Computed values

* cubic ScCo4Au [F-43m, no. 216]: DFT-LDA net spin moment 0.84 Bohr magnetons per atom
* rhombohedral Ba2SrB2O6 [R-3m, no. 166]: r2SCAN meta-GGA crystal density 4.833 g/cm³, average nearest-neighbor distance ⟨dNN⟩ 1.746 Å, unit cell dimension a 5.517 Å, lattice parameter c 18.76 Å, mean distance between the strontium site and the 6 closest atoms 2.463 Å
* rhombohedral Ti2VC2 [R-3m, no. 166]: r2SCAN meta-GGA average volume per atom 11.4 Å3/atom
* 4H hexagonal Ag, (0001) biaxial strain, ε = -1%: r2SCAN meta-GGA unit cell dimension a 2.880 Å, lattice parameter c 9.522 Å, crystal density 10.47 g/cm³, average nearest-neighbor distance ⟨dNN⟩ 2.880 Å, minimum first-shell coordination distance d_min of Ag 2.880 Å, distance from silver to the furthest atom in its first coordination sphere 2.904 Å; vs experiment: unstrained Ag (Fm-3m): density = 10.49 g/cm³ (at STP); unstrained Ag (P63/mmc): a = 2.886, c = 10 Å (diffraction)
* Nb2C [P-3m1], +0.8% biaxial strain in the (10-10) plane: r2SCAN meta-GGA lowest optical-branch frequency at the BZ center (negative for an imaginary mode) 150.8 cm^-1
* LaCuO3 [R-3c], +1.2% uniaxial strain along [11-20]: MACE-MPA-0 (machine-learned potential) (remark: without LO-TO splitting) highest-frequency Γ mode without LO–TO splitting 498 cm^-1
* YCd2PO6 [R-3]: HISS aggregate shear-wave velocity VS 3.756 km s⁻¹, ΘD (elastic) 562.1 K
* monoclinic ordered GaAlTe0.5Se2.5 [Cm, no. 8]: DFT-LDA average volume per atom 23.0 Å3/atom
* tetragonal Zr2Bi [I4/mmm, no. 139], in the Ti2Bi lattice: r2SCAN+rVV10 calculated band gap 0.00 eV
* tetragonal TiVGe [P4/nmm, no. 129], shear strain of +3.6% between the [001] and [110] directions: DFT-LDA density of electronic states g(E) within roughly 0.2 eV on either side of the Fermi level 0.570 states/eV per atom
* SnAs3 [Pmm2]: HSE06 hybrid DFT lowest optical-branch frequency at the BZ center (negative for an imaginary mode) -120.1 cm^-1
* 9R-BaRuO3, uniaxial [0001] strain of -0.8%: PET-MAD-S 1.6 (machine-learned potential) (remark: without LO-TO splitting) highest-frequency Γ mode without LO–TO splitting 626 cm^-1; vs experiment: unstrained BaRuO3 (9-layer polytype, R-3m): highest zone-centre phonon = 625 cm⁻¹ (single crystal, 300 K, Raman scattering)